First-principles data

* VAl in P4/mmm, Ga_Al center, 6.25% Ga: DFT-PBE cell length a 2.669 Å, c 4.023 Å, average distance from the dopant site to its 12 nearest neighbors 2.733 Å, volume change per atom -0.164 %
* Ge2BiSbTe5 (010) in Cm, 12.3 Å film: DFT-PBE E_vac − E_VBM 4.70 eV
* monoclinic HfO2 in P21/c, neutral O vacancy (3-fold site), 24-atom cell, O-rich: DFT-PBE (remark: doubtful) ΔE_f 6.49 eV
* MgZnSSe (11-20) in P3m1, 8.1 Å film: HSEsol E_vac − E_VBM 6.82 eV
* SnPbSi3CGe4 (010) in Cm, 3.9 Å film: PW91 conduction band minimum below the vacuum level 4.23 eV
* Sn3PbTe4 in Pm-3m, Sn_Te[0] center (next to 2 Pb and 4 Sn), 32-atom cell: LAK calculated gap between the highest occupied and lowest unoccupied levels 0.000 eV
* FeCu3Co4Mn4Ni4 in I4mm: DFT-PBE magnetic moment 1.32 μ_B/atom
* AuMgPt4 in Pm: DFT-PBE calculated band gap 0.00 eV
* ZrTi7N4 (010) in Amm2, 3.5 Å film: DFT-PBE work function Φ 3.73 eV
* Sn2Si5Ge7 in Imm2, Si_Sn[0] center, 28-atom cell, from the pure elements: PET-MAD-S 1.6 (machine-learned potential) ΔE_f -0.13 eV
* FeNiB (110) in Fmmm, 5.3 Å film: DFT-PBEsol surface energy γ 2.76 J m⁻²
* MgZnO2 (11-20) in P3m1, 8.2 Å film: HSE06@PBE calculated band gap 3.90 eV [experiment: Mg0.5Zn0.5O (alloy): band gap = 4.5 eV (film)]
* TiRu2Al in P4/mmm, (110) surface, 4.3 Å film: DFT-PBEsol surface energy γ 2.65 J m⁻²
* PtTe in R-3m: PBE+D3(BJ) cell length a 3.968 Å, c 19.63 Å, density 12.01 g/cc, avg. NN distance r_NN 2.605 Å, average spacing between neighboring layers 6.545 Å [experiment: a = 3.963, c = 19.98 Å (diffraction)]
* fergusonite LaNbO4 in C2/c: DFT-r2SCAN V/N 14.0 Å3/atom [experiment: volume = 13.85 Å³/atom (diffraction)]
* Ag2PdO2 in Immm, (010) surface, 9.1 Å film: MACE-MPA-0 (machine-learned potential) surface energy γ 0.68 J m⁻²
* HfZrSi2 in P21/m: DFT-PBE mean density of states in a window of roughly ±0.2 eV centred on E_F 0.243 states/eV per atom
* B4P3N in P-43m: DFT-PBE conduction-band effective mass 0.47 m₀
* aluminium oxide in R-3, Ce_Al center (site 2 of 3), 1 in 16: DFT-PBEsol (remark: doubtful: it includes the strain energy of another functional's geometry) substitutional energy 2.21 eV
* trimolybdenum heptaantimonide in Im-3m, P_Sb center (7-fold site), 1 in 28: TPSS (remark: doubtful) mean density of states in a window of roughly ±0.4 eV centred on E_F 0.683 states/eV per atom
* Pt2In3Ga in P-4m2, Ga_i[0] center, 24-atom cell: DFT-PBE greatest distance moved by any host atom 0.213 Å
* Mo2Fe (001) in Fmmm, 6.4 Å film: DFT-PBE mean density of states in a window of roughly ±0.2 eV centred on E_F 1.025 states/eV per atom, spin polarisation of the electronic states near the Fermi level -2.81 %, largest on-site spin moment 2.400 Bohr magnetons
* WSiO4 (110) in I41md, 8.7 Å film: RPBE E_vac − E_VBM 4.65 eV
* monoclinic silver(I) carbonate (001), 4.9 Å film: HSE06@PBE calculated band gap 2.90 eV [experiment: bulk Ag2CO3 (monoclinic, P21/m): band gap = 2.5 eV]
* α-germanium monoselenide, isolated sheet, 2 layers: HSE06@PBE calculated min. direct gap 1.499 eV [experiment: GeSe (Pnma): smallest direct gap = 1.52 eV (nanostructure, 4 layers, diffuse reflectance)]
* In2AlSb3 (100) in I-4m2, 9.2 Å film: DFT-r2SCAN conduction band minimum below the vacuum level 3.84 eV
* NaFeO2 in C2/m, Ca substituting for Na, 1 in 8: LDA+U total magnetic moment per cell 1 Bohr magnetons, largest on-site spin moment 4.175 Bohr magnetons
* BeGa2O4 in P21/m: DFT (LDA) E_form -2.36 eV atom⁻¹
* gallium(III) arsenide, thin film exposing the (10-10) face, about 10 Å thick, with Sb for the outermost As: DFT-r2SCAN E_vac − E_VBM 4.26 eV
* NaAgCO3 in P63/mmc: DFT-r2SCAN (remark: doubtful) hole effective mass (harmonic mean over directions) 1.653 m₀
* SiGeO4 in P21: HSE06@PBE calculated min. direct gap 6.515 eV
* Sb4Se3Te3 in C2/m, sheet, 1 layer: PBE+D3(BJ) cleavage energy 0.44 J m⁻²